crystal, symmetry, case, theory, remark, atomic volume [Å³/atom], expt.
perovskite KNiF3, -, +1.5% equibiaxial strain in (001), GGA-PBE, not the ground state, 14, -
1T-TiSe2, "P-3m1, No. 164", at p = 4.5 GPa, PBE+D3(BJ), -, 19, TiSe2 (P-3m1) at ambient pressure: volume = 21.60 Å³/atom (diffraction)
ordered Ga0.75Al0.25N, "P-43m, No. 215", +1% equibiaxial strain in (110), DFT-LDA, -, 11, -
In2AlGaO6, "Cm, No. 8", +1.5% equibiaxial strain in (100), GGA-PBEsol, -, 12, -